Simulation summary

formula & space group & case & method & remark & E$_{vac}$ − E$_{VBM}$ [eV] & measured \\
\hline
ScInAl2N4 & Imma & (110) surface, 4.3 Å film & DFT-PBEsol & - & 4.3 & - \\
alpha-germanium monosulfide & - & nanosheet, 2-layer-thick film & rev-vdW-DF2 & - & 5.1 & GeS (orthorhombic (GeS-type, Pnma)): ionisation energy 5.7 eV (photoemission) \\
t-tellurium (0001) & - & 11.9 Å thick layer & HSEsol & - & 5.8 & Te (P3121): ionisation energy 4.9 eV (photoemission threshold) \\
STeW & R3m & nanosheet, 2-layer-thick film & PBE+D3(BJ) & doubtful & 5.7 & - \\